Q: What does DD-RSH-CAM with spin-orbit coupling give for chalcopyrite MgSiAs2 (space group I-42d)?
A: The calculated bandgap energy is 1.83 eV.
Experimentally, it has a band gap of 1.83 eV.

Task: estimate the r²SCAN+rVV10 result for orthorhombic zirconium tungsten nitride Zr3WN6 (space group Cmc21).
Answer: calculated bandgap energy 1.93 eV

Q: What does r²SCAN give for double perovskite LiSm2IrO6 (remark: 4f levels left out)?
A: The calculated bandgap energy is 0.32 eV.

Task: estimate the vdW-DF3-opt2 result for Cs2HgGeTe4 (space group I-42m).
Answer: calculated bandgap energy 0.32 eV

Q: What does DD-r²SCANH with spin-orbit coupling give for Ag2CdSiS4 (space group Pmn21)?
A: The calculated bandgap energy is 2.64 eV.
When it is measured, the band gap is 2.56 eV (powder, diffuse reflectance).

Q: What does r²SCAN+U give for triclinic lithium tungsten oxide Li7W5O16 (space group P1)?
A: The calculated bandgap energy is 1.70 eV.

Task: estimate the HSE06+D3 result for triclinic Te3SeO8 (space group P-1).
Answer: calculated bandgap energy 4.02 eV

Q: What does DD-RSH-CAM with spin-orbit coupling give for Rb2AgTaS4 (space group Fddd)?
A: The calculated bandgap energy is 4.71 eV.

Task: estimate the G0W0 with spin-orbit coupling result for tetragonal BeCdSi2P4 (space group I-4).
Answer: calculated bandgap energy 2.23 eV

Task: estimate the DD-r²SCANH with spin-orbit coupling result for Rb2GeSe3 (space group C2/m).
Answer: calculated bandgap energy 3.34 eV

Q: What does HSE give for monoclinic Sr2Pt(OH)8 (space group P21/c)?
A: The calculated bandgap energy is 4.69 eV.

Q: What does r²SCAN+rVV10 give for orthorhombic bismuth copper selenide Bi4Cu4Se9 (space group Pnma)?
A: The calculated bandgap energy is 0.49 eV.

Q: What does r²SCAN give for tetragonal intermetallic Ga8Sn (space group I4/mmm)?
A: The calculated bandgap energy is 0.00 eV.

Task: estimate the r²SCAN+U result for triclinic YSc7Cr8Te8O48 (space group P-1).
Answer: calculated bandgap energy 2.83 eV

Task: estimate the HSE result for trigonal ordered Mg0.5Cd0.5Se0.5S0.5 (space group P3m1).
Answer: calculated bandgap energy 2.39 eV

Task: estimate the HSE result for tetragonal copper beryllium tin telluride Cu2BeSnTe4 (space group I-42m).
Answer: calculated bandgap energy 0.29 eV

Q: What does r²SCAN give for cubic intermetallic Sc4Ni3Ru (space group Im-3m)?
A: The calculated bandgap energy is 0.00 eV.

Task: estimate the G0W0@HSE06 with spin-orbit coupling result for hexagonal ordered LaI1.5Cl1.5 (space group P-6) (start: HSE06).
Answer: calculated bandgap energy 4.67 eV

Q: What does r²SCAN give for TlIn2GaSe4 (space group I222)?
A: The calculated bandgap energy is 0.53 eV.

Task: estimate the GW (G0W0@r²SCAN) result for orthorhombic AlSiCN (space group Pmc21).
Answer: calculated bandgap energy 3.37 eV

Q: What does HSE give for monoclinic LuCu4Rh3(SO4)8 (space group C2/m)?
A: The calculated bandgap energy is 1.85 eV.

Q: What does HSE give for tetragonal ordered HgTe0.5Se0.25S0.25 (space group I-4)?
A: The calculated bandgap energy is 0.00 eV.

Task: estimate the evGW0 result for tetragonal magnesium hafnium nitride MgHfN2 (space group I41/amd).
Answer: calculated bandgap energy 2.02 eV

Q: What does HSE give for tetragonal gold zirconium oxide AuZr15O32 (space group I-42m)?
A: The calculated bandgap energy is 1.99 eV.

Task: estimate the DD-r²SCANH with spin-orbit coupling result for monoclinic thallium yttrium tungsten oxide TlYW2O8 (space group C2/c).
Answer: calculated bandgap energy 4.81 eV

Task: estimate the r²SCAN+rVV10 result for Pd2Sb3Se (space group P-3m1).
Answer: calculated bandgap energy 0.00 eV

Task: estimate the HSE result for monoclinic rubidium barium niobium oxide Rb2BaNb2O7 (space group C2/m).
Answer: calculated bandgap energy 3.14 eV

Task: estimate the r²SCANh result for HgZn15Ti16O48 (space group R3).
Answer: calculated bandgap energy 4.13 eV

Q: What does HSE give for tetragonal copper zinc indium selenide CuZn2InSe4 (space group I-42m)?
A: The calculated bandgap energy is 1.44 eV.

Task: estimate the HSE result for pyrochlore La2Hf2O7 (space group Fd-3m).
Answer: calculated bandgap energy 5.95 eV
Experimentally, La2Hf2O7 (Fd-3m) has a band gap of 5.6 eV (film, photoconductivity).

Task: estimate the r²SCAN result for rhombohedral cadmium gallium tin oxide CdGa2SnO6 (space group R3).
Answer: calculated bandgap energy 2.11 eV

Q: What does r²SCAN give for Mg2Zr (space group I4/mmm) (no spin)?
A: The calculated bandgap energy is 0.00 eV.